First-principles data

* GaInO3 (space group Cm, No. 8): AM05 (remark: doubtful: this method may have relaxed the cell to another structure than the given one) enthalpy of formation -1.62 eV atom⁻¹
* BAs (space group P3m1, No. 156), freestanding sheet, 4 layers: DFT (LDA) computed band gap 0.55 eV [measured: bulk BAs (zincblende, F-43m): band gap 1.83 eV (single crystal, UV-Vis transmission)]
* Mg2MnB6 (space group C2/m, No. 12): PET-OMat-S (machine-learned potential) volume per atom 8.8 Å³/atom
* In2Ga2AlP5 (space group R3m, No. 160): revPBE+D3(BJ) (remark: doubtful: it includes the strain energy of another functional's geometry) enthalpy of formation -0.30 eV atom⁻¹
* TiSi, (010) film, about 7 Å thick, with Al for the outermost Si: DFT-PBE density of states within about 0.2 eV of the Fermi energy 0.907 states/eV per atom
* Pb3Sn2SSe4(11-20) (space group R3m, No. 160), 6.4 Å film: DFT-r2SCAN average nearest-neighbour interatomic distance 2.690 Å, z_max − z_min of the slab's atomic positions 4.265 Å, minimum distance between any two atoms 2.402 Å
* Ca2N(11-20) (space group R-3m, No. 166), 7.1 Å film: DFT-PBEsol specific surface energy 0.84 J m-2
* Mg4SnGe (space group P4/mmm, No. 123), Sb at the Ge position, 1 in 4: DFT-PBEsol substitution energy E_sub -0.09 eV
* MgS2 (space group R-3m, No. 166): DFT-PBEsol a-axis lattice constant 3.933 Å, lattice parameter c 13.62 Å, mass density 2.414 g/cm³, average nearest-neighbour interatomic distance 2.257 Å, minimum distance between any two atoms 2.096 Å
* rutile VO2(100) (space group P42/mnm, No. 136), 11.3 Å film: DFT-PBEsol workfunction 5.76 eV [measured: VO2 (P21/c): work function 4.81 eV]
* Mg3ZnO4 (space group Pm-3m, No. 221), neutral antisite Zn on the Mg sublattice, 32-atom cell, from the pure elements: DFT-PBE energy of formation 2.88 eV
* BiGaTa2Se8 (space group P2, No. 3), freestanding sheet, 2 layers: PBE+D3(BJ) E_vac − E_VBM 5.39 eV
* Al6Te3SeS2, freestanding sheet: DFT-PBEsol (remark: doubtful) E_vac − E_CBM 3.82 eV
* Gd3InN (space group Pm-3m): PW91 magnetic moment per atom 4.33 μ_B/atom
* TaWMo2 (space group Cmm2, No. 35): DFT-PBE lowest q = 0 optical phonon frequency ν_opt (minus sign if imaginary) 99.38 cm-1
* MgSiTe3 (space group R3m, No. 160): rev-vdW-DF2 density of states within about 0.2 eV of the Fermi energy 0.492 states/eV per atom
* vacancy-ordered double perovskite Cs2TeI6(111), 20.1 Å film: PW91 E_vac − E_VBM 5.67 eV
* TiNbRu2(110) (space group P4/mmm, No. 123), 4.3 Å film: DFT-r2SCAN (remark: doubtful: it includes the strain energy of another functional's geometry) specific surface energy 2.29 J m-2
* TaSiC2(11-20) (space group R3m, No. 160), 9.6 Å film: DFT-PBE workfunction 4.00 eV
* TiZrSi4 (space group Pm): DFT-r2SCAN density of states within about 0.4 eV of the Fermi energy 0.249 states/eV per atom
* YNi5 (space group P6/mmm): DFT-PBE volume per atom 13.8 Å³/atom [measured: volume 13.65 Å³/atom (diffraction)]
* CuI (space group P3m1, No. 156), freestanding sheet, 1 layer: r2SCAN+D3(BJ) E_vac − E_VBM 4.92 eV [measured: CuI (F-43m): ionisation energy 6 eV (photoemission threshold)]
* IrPdGe (space group P31m, No. 157), Si at the Ge position (next to 3 Ir and 6 Pd), 1 in 9: PET-MAD-S 1.6 (machine-learned potential) substitution energy E_sub -0.87 eV
* HfPtS2Te2 (space group Pm, No. 6), freestanding sheet, 2 layers: PBE+D3(BJ) (remark: doubtful) workfunction 4.51 eV
* L11 PtCo (space group R-3m, No. 166): MACE-MPA-0 (machine-learned potential) volume per atom 13.7 Å³/atom [measured: PtCo (P4/mmm): volume 13.34 Å³/atom (diffraction)]
* Hf3Rh3SiGe2 (space group P-6, No. 174): DFT-r2SCAN density of states within about 0.4 eV of the Fermi energy 0.510 states/eV per atom
* Zr2Rh2BiSb (space group R3m, No. 160): PET-MAD-S 1.6 (machine-learned potential) lowest q = 0 optical phonon frequency ν_opt (minus sign if imaginary) 80.67 cm-1
* Ti2CN (space group R-3m), neutral N vacancy, 28-atom cell, from the pure elements: rSCAN (remark: doubtful: it includes the strain energy of another functional's geometry) energy of formation 2.84 eV
* zinc-blende ZnS: PET-OMat-S+D3(BJ) (machine-learned potential) enthalpy of formation -0.88 eV atom⁻¹ [measured: formation enthalpy -205.98 kJ/mol (298 K, more stable of two crystalline forms)]
* HfTiO4 (space group P21/m), P substituting for O (next to 1 Ti), 1 in 32: DFT-PBEsol a-axis lattice constant 5.746 Å, b 3.404 Å, lattice parameter c 7.147 Å, average distance from the dopant atom to the nearest neighboring atom 1.691 Å, change in average atomic volume 3.684 %
* MnP-type PdSi (space group Pnma, No. 62), Sb at the Si position, 1 in 16: DFT-r2SCAN (remark: doubtful: it includes the strain energy of another functional's geometry) substitution energy E_sub 0.99 eV
* Hf2Al3(100) (space group Fdd2, No. 43), 7.1 Å film: DFT-PBEsol workfunction 4.00 eV